Calculated properties

Q: What does PBEsol give for LiScPtSn (F-43m)?
A: The heat of formation is -0.96 eV/atom.

Q: What does r2SCAN give for CsCl-type FeV (-2% equibiaxial strain in (001)) (remark: doubtful)?
A: The calculated bandgap energy is 0.00 eV.

Task: estimate the SevenNet-l3i5 (machine-learned potential) result for monoclinic Ca3Pt6ScY2 (C2).
Answer: cell volume per atom 22.1 A^3/atom

Task: estimate the r2SCAN result for monoclinic AuCoNa2O4 (Cm) (+0.75% equibiaxial strain in (100)).
Answer: highest zone-center phonon frequency of the computed cell 670.3 cm⁻¹, maximum atom-resolved spin moment 1.625 Bohr magnetons, strain energy 0.506 meV atom⁻¹ and mean biaxial stress (tension positive) 0.769 GPa

Task: estimate the B1WC result for MgZn2O3 (I4/mmm).
Answer: calculated direct band gap 4.158 eV
Experimentally, MgZn2O3 (alloy, P63mc) has a band gap of 3.99 eV (film, optical transmission).

Q: What does RPA@r2SCAN give for Ir2InPb (P4/mmm)?
A: The heat of formation is 0.17 eV/atom.

Q: What does SevenNet-l3i5 (machine-learned potential) give for rhombohedral La2MnRu3 (R-3m)?
A: The lowest zone-center optical phonon frequency (negative if imaginary) is -93.67 cm⁻¹.

Task: estimate the HSE06 result for monoclinic AsCo2S2Sb (P2_1) (uniaxially strained by +3% along [001]).
Answer: calculated direct band gap 1.767 eV, strain energy 11.89 meV atom⁻¹ and uniaxial tensile stress (negative in compression) 8.012 GPa

Q: What does PET-OMat-S (machine-learned potential) give for SrAl2P2 (R-3m) (remark: without LO-TO splitting)?
A: The highest Γ-point phonon frequency is 429 cm⁻¹.

Q: What does AM05 give for MgAl2Si2 (P-3m1)?
A: The cell volume per atom is 18.8 A^3/atom.

Q: What does LDA give for tetragonal BaOSnSr2 (P4/mmm)?
A: The heat of formation is -1.66 eV/atom.

Task: estimate the GLLB-SC result for rhombohedral selenium (R-3) (P = 8 GPa).
Answer: calculated direct band gap 1.597 eV
When Se (P3221) at ambient pressure is measured, the smallest direct gap is 1.95 eV (at an unstated temperature).